Compound & Space group & Case & experiment & Theory & Remark & Result \\
\hline
rhombohedral NiMg$_{3}$Si$_{2}$O$_{8}$ & R$\bar{3}$m & temperature: 300 & - & Boltzmann equation in r2SCAN+U & without scattering by spins & average lattice thermal conductivity at room temperature (r2SCAN+U) 25.4 W/m·K; lattice thermal conductivity along the least conductive direction at room temperature (BTE, r2SCAN+U) 25.34 W/m·K; κ$_{L}$,max/κ$_{L}$,min at room temperature from the r²SCAN+U phonon BTE 1.00 \\
NbIn7S2 & P-3m1 & - & - & r²SCAN & - & average volume per atom 24 Å³/atom \\
Zr7Al & Pm-3 & - & - & a learned potential, on a structure that the potential relaxed and DFT didn't & - & V$_{MLIP}$ (MLIP-relaxed geometry, not DFT-relaxed) 21.90 Å³/atom; energy of formation ΔE$_{f}$ from a machine-learned interatomic potential at the geometry optimized with that potential rather than DFT -0.047 eV atom⁻¹; ΔE$_{MLIP}$ vs. competing phases (MLIP-relaxed, not DFT-relaxed) 101 meV atom⁻¹ \\
cubic CuCsTeSe$_{3}$ & P2$_{1}$3 & - & - & HSE06 & - & calculated minimum direct energy gap 2.27 eV; calculated E$_{gap}$ with SO coupling 2.16 eV \\
orthorhombic GaCdCs$_{3}$Te$_{4}$ & P2$_{1}$2$_{1}$2$_{1}$ & temperature: 300 & - & Boltzmann equation in r2SCAN & - & mean phonon Γ/ω (r2SCAN, 300 K) 10.0 % \\
hexagonal Al$_{2}$GaC & P6$_{3}$/mmc & - & - & r²SCAN & - & bulk modulus 115 GPa \\
orthorhombic Co$_{5}$V$_{4}$MgLi$_{3}$Ge$_{5}$ & Imm2 & - & - & r2SCAN+rVV10 & - & mass density 6.77 g/cc; E$_{compound}$ − E$_{competing}$ phases 60 meV atom⁻¹; E$_{coh}$ 4.28 eV atom⁻¹ \\
rhombohedral Au$_{3}$Ag$_{3}$Ge$_{10}$P$_{12}$ & R3m & - & - & r2SCAN+rVV10 & - & net magnetization 0.0 μ_B/atom \\
monoclinic SnSr$_{3}$I$_{2}$ & C2/c & - & - & HSE06 & - & calculated bandgap 0.7 eV \\
rhombohedral PtSbTe$_{3}$ & R$\bar{3}$m & - & - & r2SCAN+D4 & - & average volume per atom 27 Å³/atom \\
rhombohedral TaCaN$_{2}$ & R$\bar{3}$m & - & - & r²SCAN & - & net magnetization 0.0 μ_B/atom \\
BaFe2OS2 & Pmmn & - & - & r²SCAN & - & shear modulus 29 GPa; Young's modulus of elasticity 73 GPa \\
Ti2GaB2 & P-6m2 & - & - & PBEsol & - & bulk modulus 169 GPa \\
Be2TeSe & P-4m2 & temperature: 300 & - & r2SCAN+rVV10 & - & phonon thermal conductivity κ$_{ph}$ in the direction where it is highest, from the Boltzmann equation with r2SCAN at room temperature 54.00 W/m·K; κ$_{L}$ (avg., isotopically pure, 300 K, r2SCAN-BTE) 73.61 W/m·K; Γ$_{4ph}$/Γ$_{total}$ of heat-carrying phonons at room temperature (r2SCAN, BTE) 6.4 %; Λ at κ$_{cum}$/κ$_{L}$ = 0.5 (r2SCAN phonon BTE, 300 K) 126.4 nm; phononic thermal conductivity κ$_{ph}$ parallel to the crystallographic a axis at room temperature from the BTE at the r2SCAN level 54.00 W/m·K; κ$_{L}$ along b at room temperature (r2SCAN, phonon BTE) 54.00 W/m·K \\
rhombohedral InMgBr$_{3}$ & R$\bar{3}$ & - & - & r2SCAN+rVV10 & - & calculated minimum direct energy gap 3.10 eV \\
MoSeS & P-3m1 & temperature: 300 & - & r2SCAN+rVV10 & - & maximum over directions of the lattice thermal conductivity (LTC) at room temperature using r²SCAN with a dispersion correction 68.4 W/m·K; κ$_{L}$ (avg., isotopically pure, 300 K, r2SCAN-BTE) 53.13 W/m·K; Γ$_{4ph}$/Γ$_{total}$ of heat-carrying phonons at room temperature (r2SCAN, BTE) 1.7 %; Λ at κ$_{cum}$/κ$_{L}$ = 0.5 (r2SCAN phonon BTE, 300 K) 139.7 nm; phononic thermal conductivity κ$_{ph}$ parallel to the crystallographic a axis at room temperature from the BTE at the r2SCAN level 68.41 W/m·K; κ$_{L}$ along b at room temperature (r2SCAN, phonon BTE) 68.41 W/m·K \\
Na2V3O7 & P-3 & - & - & r2SCAN+U & - & formation energy per atom -2.4 eV atom⁻¹ \\
TbCu2Ge2 & I4/mmm & - & - & r²SCAN & - & mass density 8.59 g/cc; DOS at the Fermi level 0.226 per eV per atom \\
full-Heusler Fe2TiGe & Fm-3m & temperature: 600, doping: 21 & - & r2SCAN with spin-orbit coupling & - & electron conductivity effective mass at n = 10²¹ cm⁻³ and 600 K 2.56 m₀; maximum n-type power factor at 600 K (τ = 10 fs) 69.6 μW/(cm K²); maximum n-type power factor along the best axis at 600 K (τ = 10 fs) 69.6 μW/(cm K²); conductivity effective mass m*$_{c}$ at 600 K for a hole concentration of 10²¹ cm⁻³ 0.82 m₀; (S²σ)_max for hole doping (CRTA, τ = 10 fs, T = 600 K) 20.6 μW/(cm K²); p-type PF_max (best axis, 600 K, τ = 10 fs) 20.6 μW/(cm K²) \\
rhombohedral ZrN (zirconium nitride) & R$\bar{3}$m & spin-orbit: if heavy & - & r²SCAN & - & Allen-Dynes logarithmic average frequency ω$_{ln}$ (r2SCAN, any SOC correction included) 32.5 meV; clean-limit London penetration depth (r2SCAN, with any spin-orbit correction) 54 nm; intrinsic coherence length ξ$_{0}$ (r²SCAN, SOC-corrected where applicable) 68 nm; relative width of the superconducting gap distribution on the Fermi surface in r2SCAN, with any spin-orbit coupling correction 39 %; λ⟨ω²⟩ (r2SCAN, with any SOC correction) 1049 meV² \\
orthorhombic HfYb$_{2}$O$_{4}$ & Pbam & - & - & r²SCAN & - & net magnetization 0.0 μ_B/atom \\
cristobalite-type BPO4 & I-4 & temperature: 300 & - & HSE06 & - & phonon thermal conductivity in the direction of highest conductivity at room temperature from HSE06 Boltzmann transport calculations 52.98 W/m·K; directionally averaged lattice thermal conductivity κ$_{L}$ of the isotopically pure crystal at room temperature from the HSE06 phonon BTE 49.85 W/m·K; four-phonon scattering fraction for heat-carrying phonons at room temperature (BTE, HSE06) 10.3 %; phonon mean free path at 50% cumulative lattice thermal conductivity at room temperature (BTE, HSE06) 45.1 nm; κ$_{lat}$ (a axis, 300 K, HSE06 BTE) 52.98 W/m·K; bb component of the lattice thermal conductivity tensor at room temperature (BTE with HSE06 force constants) 52.98 W/m·K \\
tetragonal NiCo$_{3}$Fe$_{8}$ & P4/mmm & - & - & r²SCAN & - & average volume per atom 11 Å³/atom \\
CuAgP4 & P21/c & (100) surface & - & r²SCAN & - & ionisation energy 4.2 eV \\
triclinic ordered Cs$_{2}$Te$_{1.5}$S$_{1.5}$ & P1 & (01$\bar{1}$) face & - & r2SCAN+rVV10 & - & surface energy σ 0.3 J/m^2 \\
triclinic Sm$_{2}$Hg$_{2}$W$_{3}$O$_{16}$Se & P1 & - & - & r2SCAN+rVV10 & - & shear modulus 26 GPa; Young's modulus of elasticity 64 GPa \\
RaTiO3 & R3m & - & - & r2SCAN, of the electrons alone, at long wavelengths & - & double refraction 0.161; index of refraction (n) 2.211 \\
orthorhombic NiY$_{4}$N$_{3}$ & Cmcm & - & - & r²SCAN & - & mass density 5.96 g/cc; E$_{compound}$ − E$_{competing}$ phases 37 meV atom⁻¹; E$_{coh}$ 5.96 eV atom⁻¹; DOS at the Fermi level 0.23 per eV per atom \\
cubic Y$_{2}$Si$_{2}$O$_{7}$ (yttrium disilicate) & Fd$\bar{3}$m & - & Y2Si2O7 (C2/m): shear modulus = 65 GPa; Y2Si2O7 (beta (type C), C2/m): Young's modulus = 188 GPa (ceramic, 300 K, nanoindentation) & r²SCAN & - & shear modulus 143 GPa; Young's modulus of elasticity 360 GPa \\
tetragonal AlHg$_{2}$CuTe$_{4}$ & I$\bar{4}$ & temperature: 300 & - & Boltzmann equation in r2SCAN & - & lattice thermal conductivity (κ$_{xx}$ + κ$_{yy}$ + κ$_{zz}$)/3 at room temperature (r2SCAN, BTE) 1.19 W/m·K; r2SCAN BTE phonon thermal conductivity κ$_{ph}$ in the direction of poorest heat conduction at room temperature 1.17 W/m·K; lattice thermal conductivity anisotropy ratio κ$_{max}$/κ$_{min}$ at room temperature (BTE, r2SCAN) 1.02; mean phonon Γ/ω (r2SCAN, 300 K) 4.2 %; proportion of κ$_{L}$ due to wave-like phonon tunnelling at room temperature (Boltzmann equation, r2SCAN) 5.62 % \\
hexagonal In$_{3}$Au$_{2}$K & P6/mmm & - & - & PBEsol & - & mass density 8.63 g/cc; E$_{compound}$ − E$_{competing}$ phases 78 meV atom⁻¹; DOS at the Fermi level 0.44 per eV per atom \\
CuInS2 & P2/m & - & CuInS2 (chalcopyrite, I-42d): density = 4.75 g/cm³ & r²SCAN & - & mass density 4.57 g/cc; E$_{coh}$ 3.64 eV atom⁻¹ \\